DFT results

Compound; Space group; Case; Theory; Remark; Result; expt.
Cu2ScAlO4; C2/m, #12; -0.5% uniaxial strain along [010]; GGA-PBEsol; -; "strain energy 0.224 meV atom⁻¹; longitudinal stress in uniaxial tension (+) or compression (−) -1.030 GPa"; -
thorianite (ThO2); -; +2% biaxial strain in the (001) plane, other dimensions held; PBEsol+D3(BJ)-ATM; doubtful; conduction-band effective mass 1.49 m_0; -
AuGaO3; C2/c; -; GGA-PBEsol; -; conduction-band effective mass 0.90 m_0; -
SrTiO2; R3m, #160; -; GGA-PBEsol; doubtful; atomic volume 16.1 Å^3/atom; -
In2GaAlP2As2; Pm; -; HSE06@PBE; -; calculated lowest direct bandgap 1.127 eV; -
Ni3B; Pnma, #62; +2.4% uniaxial strain along [010]; r²SCAN; -; atomic volume 9.2 Å^3/atom; unstrained Ni3B (Pnma): volume 9.48 Å³/atom (293 K, diffraction)
WNbRh3Al7; P312, #149; -; PET-OMAD-S (machine-learned potential); -; compression modulus 153 GPa; -
CoPtNi2Si4; Pm; -2% biaxial strain in the (010) plane; PET-OMat-S (machine-learned potential); -; "strain energy 4.151 meV atom⁻¹; average in-plane stress (tensile positive) -2.540 GPa"; -
CuIn2; I4/mmm, #139; -; GGA-PBEsol; -; ΔHf 0.08 eV atom⁻¹; -
MnCo2TiO6; R3, #146; -; PET-OMat-S (machine-learned potential); -; compression modulus 165 GPa; -
ThSb2; P4/nmm, #129; -0.75% biaxial strain in the (110) plane; LDA; -; density of states N(E) averaged over approximately EF ± 0.2 eV 0.383 states/eV per atom; -
WTiS2Se2; P-6m2, #187; on the lattice of WNbS2Se2; GGA-PBE; -; density of states N(E) averaged over approximately EF ± 0.2 eV 0.205 states/eV per atom; -
Ca2ScVO6; I4/m, #87; +1% biaxial strain in the (001) plane; HSE; -; calculated energy gap 2.87 eV; -
InAl5N6; Cm; -1.5% uniaxial strain along [100]; PET-OMAD-S (machine-learned potential); -; atomic volume 11.1 Å^3/atom; -
La2FeAlO6; Fm-3m; at 7.5 GPa; PBEsol+U; -; maximum local spin moment 3.878 μB; -
Li7BiO6; R3; -; HSEsol; -; calculated energy gap 3.37 eV; -